Calculated properties

When ZrPdH3 in Cmcm is calculated with DFT (r2SCAN), the calculated density is 7.36 g/cc, the ΔE vs. competing phases is 24 meV/atom, the E_coh is 3.81 eV per atom and the total density of states (TDOS) at E_F is 0.26 per eV per atom.
We ran DFT (r2SCAN) on GdBi2AuO6 in P2/m and found that its maximum on-site magnetic moment is 6.90 μB, its μ_0M_s is 0.00 T and its FM stabilisation energy against the most favourable competing order is -1 meV per magnetic atom.
When Ge3Mo4S11 in P3 is calculated with hybrid DFT (HSE06), the calculated band gap is 1.6 eV.
When CaAu2 in Imma is calculated with DFT (r2SCAN), the calculated density is 10.73 g/cc, the E_coh is 3.74 eV per atom and the total density of states (TDOS) at E_F is 0.30 per eV per atom.
We ran DFT (r2SCAN) on Ba3Nd2O6 in R-3 (remark: 4f moments left out) and found that its net magnetic moment μ is 0.0 μB per atom.
We ran DFT (LDA) on EuIrGaSn in Amm2 and found that its calculated density is 10.97 g/cc and its total density of states (TDOS) at E_F is 1.01 per eV per atom.
We ran DFT-PBE on BaMg4Si3 in P4/mmm and found that its shear modulus is 42 GPa and its Young's modulus of elasticity is 99 GPa.
When CuFeCl4 in P-42c is calculated with r²SCAN+U, the maximum on-site magnetic moment is 3.83 μB, the μ_0M_s is 0.00 T and the FM stabilisation energy against the most favourable competing order is -1 meV per magnetic atom.
When Ta2VSiC in Cmcm is calculated with DFT-PBE, the calculated density is 11.08 g/cc, the ΔE vs. competing phases is 13 meV/atom, the E_coh is 7.42 eV per atom and the total density of states (TDOS) at E_F is 0.51 per eV per atom.
When KSiBO4 in P63 is calculated with DFT (r2SCAN), the atomic volume is 12 Å³ per atom.
When Mn4FeGe3 in P-31m is calculated with DFT-PBE, the maximum on-site magnetic moment is 3.00 μB, the μ_0M_s is 1.40 T, the absolute value of the spin polarization at E_F is 41 % and the FM stabilisation energy against the most favourable competing order is 78 meV per magnetic atom. Experiment gives Mn0.8Fe0.2Ge0.6 (alloy, P63/mcm) a saturation moment per atom of 1.312 μB (Sucksmith balance).
We ran hybrid DFT (HSE06) on CsCrS2 in R-3m and found that its calculated band gap is 2.4 eV.
When Cu2SiTe3 in C222 is calculated with DFT (r2SCAN), the formation enthalpy is -0.1 eV per atom.
When U3TiBi3Sb2 in P63/mcm is calculated with DFT (r2SCAN), the calculated density is 11.15 g/cc, the ΔE vs. competing phases is 10 meV/atom, the E_coh is 4.17 eV per atom and the total density of states (TDOS) at E_F is 0.56 per eV per atom.
We ran hybrid DFT (HSE06) on chalcopyrite cadmium germanium phosphide and found that its atomic volume is 22 Å³ per atom. As measured, it has a volume of 22.15 Å³/atom (diffraction).
When CsLuCd3Te5 in R3m is calculated with hybrid DFT (HSE06), the calculated minimum direct energy gap is 1.95 eV.